First-principles data

tetragonal ZnHf₂N₃I (space group P4/mmm) was studied in PET-OMat-S (machine-learned potential), where its average volume per atom equals 15.2 Å³ per atom.
rhombohedral ordered Sn₀.₅Ge₀.₅AlO₃ (space group R3) was studied in SevenNet-0 (machine-learned potential), where its shear modulus (VRH average) equals 64.55 GPa, its polycrystalline Young's modulus (Hill) equals 170.4 GPa, its elastic stiffness coefficient c11 equals 280.9 GPa, its elastic stiffness coefficient c12 equals 129.1 GPa, its elastic stiffness coefficient c13 equals 88.08 GPa and its elastic stiffness coefficient c33 equals 255.6 GPa.
The (110) surface of CoNi (space group P4/mmm) (6.9 Å film) was studied in DFT-LDA (remark: doubtful: it includes the strain energy of another functional's geometry), where its γ_surf equals 3.03 J/m^2.
Within r2SCAN meta-GGA, chalcopyrite AISe is found to have a heat of formation of -0.53 eV per atom. Measurements on it find a formation enthalpy of -241.8 kJ/mol, or -0.6265 eV/atom.
Within HSE06 hybrid DFT, TiSn3S7Te (space group R3m) is found to have a computed widest gap in the density of states around EF of 0.529 eV and a computed energy of the lowest unoccupied state relative to the highest occupied state of 0.529 eV.
Within r2SCAN+D3(BJ), monoclinic TiSn₃S₇Se (space group Cm) is found to have an average volume per atom of 22.7 Å³ per atom.
Within SevenNet-0 (machine-learned potential), SnPtS4 (space group Imma) is found to have a compression modulus of 28 GPa.
trigonal MgIn₂HfO₆ (space group P3̄m1) was studied in DFT (PBEsol), where its computed direct gap Eg,dir equals 1.465 eV.
Within HSE06@PBE, the (001) surface of Cs2Se (space group Pnma) (21.4 Å film) is found to have a computed direct gap Eg,dir of 2.425 eV.
Within r2SCAN meta-GGA, a film, in (0001) orientation, of Al (aluminium) (approx. thickness 12 Å, In instead of the outermost Al) is found to have a work function φ of 3.68 eV.
Within r2SCAN meta-GGA, D019 WIr3 (space group P63/mmc) is found to have an average volume per atom of 14.5 Å³ per atom. Measurements on it find a volume of 14.35 Å³/atom (diffraction).
Within r2SCAN meta-GGA, a tin dopant on a niobium site in tetragonal HfTaNbC₃ (space group I4mm) (site fraction 1/5) is found to have an energy of substitution of 5.38 eV.
monoclinic ordered InAlSe₂.₅S₀.₅ (space group C2) was studied in DFT (PBEsol) (remark: doubtful: the gap is so narrow that the bands may be inverted), where its mh* (harmonic average over directions) equals 0.522 m_0.
the (110) chalcopyrite CuTlSe₂ surface (d_slab = 6.2 Å) was studied in HSEsol, where its E_vac − E_VBM equals 5.57 eV.
In substituting for Si (site 1 of 3) in SnSiGe2 (space group Pm) (1 in 6) was studied in DFT (PBE), where its computed energy of the lowest unoccupied state relative to the highest occupied state equals 0.000 eV.
Within DFT (PBE), a neutral oxygen vacancy defect (next to 2 Ti and 1 V) in orthorhombic TiVO₄ (space group Cmmm) (24 atoms per supercell) is found to have a mean outward NN displacement Δr around the defect of 0.283 Å and a max. displacement of host atoms of 0.312 Å.
The (11-20) surface of KAsF6 (space group R-3) (7.4 Å film) was studied in HSE06@PBE, where its computed VBM–CBM gap equals 8.12 eV.
The (110) surface of rock-salt ScS (space group Fm-3m) (3.6 Å film) was studied in DFT (PBEsol), where its work function φ equals 3.16 eV.
Within PBE+D3(BJ), a neutral W interstitial in NbWS3Se (space group P3m1) (under +2% of biaxial strain in the (0001) plane, 24-atom cell, from the pure elements) (remark: doubtful: the cells may differ in a second way, such as a distortion that only some of them made, so their differences needn't come from the stated change) is found to have an energy of formation of 0.24 eV.
Within rSCAN, the (010) monoclinic Se₂SiO₆ surface (space group P2₁/c) (d_slab = 6.5 Å) (remark: doubtful: it includes the strain energy of another functional's geometry) is found to have a γ_surf of 1.37 J/m^2.
Within DFT (PBEsol), the (0001) rhombohedral CoAlO₃ surface (space group R3̄) (d_slab = 12.9 Å) is found to have a computed direct gap Eg,dir of 0.828 eV.
the (100) orthorhombic TiPdSi₂ surface (space group Pmn2₁) (d_slab = 3.9 Å) was studied in PW91 (remark: doubtful: it includes the strain energy of another functional's geometry), where its γ_surf equals 1.14 J/m^2.
rock-salt scandium monoarsenide (space group Fm3̄m) was studied in r2SCAN meta-GGA, where its unit cell dimension a equals 5.482 Å. Experiment gives ScAs (Fm-3m) a = 5.48 Å (NaCl type).
A neutral molybdenum vacancy defect in tetragonal Ti₂Mo₂CN (space group I4̄m2) (30 atoms per supercell) was studied in DFT (PBE), where its mean density of states in a window of roughly ±0.4 eV centred on EF equals 0.634 states/eV per atom.
Within DFT-LDA, monoclinic WGeSi (space group Cm) is found to have a mean density of states in a window of roughly ±0.4 eV centred on EF of 0.196 states/eV per atom.
Within r2SCAN meta-GGA, orthorhombic Mo₃Al (space group Immm) is found to have a computed VBM–CBM gap of 0.00 eV. In experiments on Mo3Al (Pm-3n), the band gap is 0 eV (a metal, no gap).
Within TPSS, a mercury dopant on an indium site (site 1 of 3) in trigonal ordered In₀.₇₅Ga₀.₂₅Te₀.₅Se₀.₅ (space group P3m1) (Hg doping level: 16.7%) is found to have a computed energy of the lowest unoccupied state relative to the highest occupied state of 0.000 eV.
monoclinic ordered Ge₀.₇₅Si₀.₂₅O₂ (space group P2) was studied in HSE06@PBE, where its computed widest gap in the density of states around EF equals 4.386 eV and its computed energy of the lowest unoccupied state relative to the highest occupied state equals 4.386 eV.
Within DFT (PBE), Cd4Hg2Se5S (space group P3m1) is found to have a computed VBM–CBM gap of 0.00 eV.
Within DFT (PBEsol), MgZnO2 (space group Pmn21) is found to have a unit cell dimension a of 3.268 Å, a unit-cell edge length b of 5.607 Å and a c-axis lattice parameter of 5.175 Å.
A tin dopant on a bismuth site (site 1 of 2) in a sheet of Bi₂InSbTe₆ (site fraction 1/4) was studied in r2SCAN meta-GGA (remark: doubtful), where its work function φ equals 4.90 eV.
Within r2SCAN+D3(BJ), Bi4SSe5 (space group Pm) (remark: doubtful: it includes the strain energy of another functional's geometry) is found to have a heat of formation of -0.44 eV per atom.